At the r2SCANh level, C10H16N2O8Pd (P1, #1) shows a calculated E_g of 3.82 eV.

At the PBEsol level, Ga3B2As4Sb (Cm, #8) shows an average volume per atom of 19.7 Å3/atom.

At the r2SCAN level, ZrCoSi (Pnma) (+1.2% biaxial strain in the (010) plane) shows a calculated E_g of 0.00 eV.

At the r2SCAN level, La2HfO2 (I4/mmm) shows an enthalpy of formation of -1.87 eV atom⁻¹.

At the RPA@r2SCAN level, intermetallic CaAgBi (P6_3/mmc, #194) shows an enthalpy of formation of -0.56 eV atom⁻¹.

At the LDA level, Bi8SeS5Te6 (Pm) (remark: doubtful: it includes the strain energy of another functional's geometry) shows an enthalpy of formation of -0.32 eV atom⁻¹.

At the r2SCAN+D3(BJ) level, NbSnTe4 (C2/m) shows a density of states within about 0.2 eV of the Fermi energy of 0.401 states/eV per atom.

At the r2SCAN level, beta-BiFeO3 (Pnma) (at 4 GPa) (remark: not the ground state) shows a calculated E_g of 0.15 eV.

At the HSE06 level, RbKLiP (P63mc) shows a calculated E_g of 0.77 eV.

According to PBEsol, Y2CoFeCSi2 (Cm) has an average volume per atom of 14.9 Å3/atom.

According to HSE06, VRbCs2OF5 (I4mm, #107) has a calculated E_g of 4.15 eV.

According to PBEsol, C12H30I4N2 (C2/m) (at 1.5 GPa) (remark: doubtful) has an electron band mass of 1.57 mₑ.

According to PBEsol+SOC, intermetallic MnCoIn (I4mm, #107) has a total magnetic moment per atom of 1.62 μB/atom.

According to r2SCAN, the palladium platinum germanide Pd3Pt3Ge8 (Pm, #6) (ordered, space group Pm, 50% unlike pairs) has a mass density of 10.04 g/cm³, a mean nearest-neighbor separation of 2.543 Å, an a-axis length of 6.896 Å, a b of 3.953 Å, a lattice parameter c of 9.298 Å and a β (conventional cell) of 104.3 °.

According to r2SCAN, intermetallic LuIrAl (P-62m, #189) (remark: without LO-TO splitting) has a highest phonon wavenumber at q = 0 (without LO–TO splitting) of 334 cm⁻¹.

At the HSE06 level, Cu2AlYO2Se2 (P4mm, #99) (remark: doubtful) shows a calculated E_g^dir of 0.868 eV.

According to BEEF-vdW, RuZrNbN2 (R3m) has a density of states within about 0.2 eV of the Fermi energy of 0.566 states/eV per atom.

At the HSE06+D3(BJ) level, C3H9ISn (P21/m) shows a calculated E_g of 5.00 eV.

At the mBEEF level, the uranium silver silicide UAg2Si2 (P4/nmm, #129) shows a total magnetic moment per atom of 0.55 μB/atom.

According to LDA, intermetallic Pt3AgAu (P1, #1) has a density of states within about 0.4 eV of the Fermi energy of 0.906 states/eV per atom.

According to HSE06, the iron aluminum germanide FeAlGe (P4/nmm, #129) has a calculated E_g of 0.00 eV.

According to PBEsol+D3(BJ), the strontium zinc oxide Sr2ZnO3 (P-3m1, #164) (at the lattice parameters of Ca2ZnO3) has a calculated E_g of 3.16 eV.

At the r2SCAN level, intermetallic La4AgPdSn8 (Cm, #8) shows an enthalpy of formation of -0.73 eV atom⁻¹.

According to r2SCAN+D3(BJ), alpha-CF4 (C2/c) (remark: doubtful: two programs disagree under rev-vdW-DF2) has an average volume per atom of 11.9 Å3/atom. Measurements on it find a volume of 13.32 Å³/atom (diffraction).